Task: estimate the PBE result for MnP-type FeAs.
Answer: N(E) within ~0.4 eV of EF 0.588 states/eV per atom and highest spin moment of any atom 1.168 μ_B
In experiments on FeAs (Pnma), the ordered moment is 0.5 μB (orthorhombic MnP-type, powder, for Fe, 12 K, neutron diffraction).

Task: estimate the PBE result for TaNb2MoCo8 (R3m, rhombohedral).
Answer: N(E) within ~0.4 eV of EF 1.471 states/eV per atom and highest spin moment of any atom 0.004 μ_B

Task: estimate the PBE result for SrCaNi5Zn5 (Cmm2) (-1.5% uniaxial strain along [100]).
Answer: N(E) within ~0.4 eV of EF 0.573 states/eV per atom, strain energy per atom 1.284 meV atom⁻¹ and uniaxial stress (tension positive) -1.545 GPa

Q: What does AM05 give for W2TiIrO8 (Cmm2)?
A: The N(E) within ~0.4 eV of EF is 0.353 states/eV per atom.

Task: estimate the PBEsol result for ZrTi7N8 (C2/m, monoclinic) ((001) in-plane biaxial strain of -0.5%).
Answer: N(E) within ~0.4 eV of EF 0.395 states/eV per atom, strain energy per atom 0.908 meV atom⁻¹ and average of the two in-plane principal stresses (tension taken as positive) -2.799 GPa

Task: estimate the r2SCAN result for Ag5CuSn2 (Pm) (+1% uniaxial strain along [010]).
Answer: N(E) within ~0.4 eV of EF 0.259 states/eV per atom, strain energy per atom 0.557 meV atom⁻¹ and uniaxial stress (tension positive) 0.714 GPa

Task: estimate the LDA result for SbBN2 (Cm) (on the lattice of AlBN2) (remark: doubtful).
Answer: N(E) within ~0.4 eV of EF 0.115 states/eV per atom

Task: estimate the PBEsol result for Cu6SeS5 (Cm).
Answer: N(E) within ~0.4 eV of EF 0.345 states/eV per atom

Task: estimate the r2SCAN result for W3TiS5Se3 (P3m1).
Answer: N(E) within ~0.4 eV of EF 0.165 states/eV per atom

Q: What does PBE give for Ti2AlS4 (Fd-3m, cubic) (at p = 9 GPa)?
A: The N(E) within ~0.4 eV of EF is 0.631 states/eV per atom.

Q: What does LDA give for FeGeSi (Ima2) (spins alternating (110) planes) (remark: doubtful)?
A: The N(E) within ~0.4 eV of EF is 0.807 states/eV per atom.

Q: What does PBEsol give for Nb2AsP (Cm) (-4.5% uniaxial strain along [100])?
A: The N(E) within ~0.4 eV of EF is 0.249 states/eV per atom, the strain energy per atom is 22.14 meV atom⁻¹ and the uniaxial stress (tension positive) is -9.903 GPa.

Task: estimate the r2SCAN result for Sb4P3I3 (Pm, monoclinic) (at p = 1 GPa) (remark: doubtful).
Answer: N(E) within ~0.4 eV of EF 0.226 states/eV per atom

Q: What does PBEsol give for Co9Mn5 (P3m1, trigonal)?
A: The N(E) within ~0.4 eV of EF is 1.380 states/eV per atom, the spin polarization P close to the Fermi level is 0.79 % and the highest spin moment of any atom is 1.444 μ_B.

Task: estimate the PBE result for WTa3O8 (Cmmm, orthorhombic).
Answer: N(E) within ~0.4 eV of EF 0.444 states/eV per atom

Q: What does r2SCAN+SOC give for HfNb5N6 (P-31m, trigonal)?
A: The N(E) within ~0.4 eV of EF is 0.347 states/eV per atom.